Q: What does PBE+U give for Ag6Cr2GeF18 [P321]?
A: The a-axis lattice constant is 9.565 angstrom and the unit cell dimension c is 5.237 angstrom.

Task: estimate the SevenNet-l3i5 (machine-learned potential) result for nickel oxide (NiO) [R-3m, no. 166].
Answer: volume per atom 9.4 Å³ per atom
In experiments on NiO (Fm-3m), the volume is 9.11 Å³/atom (diffraction).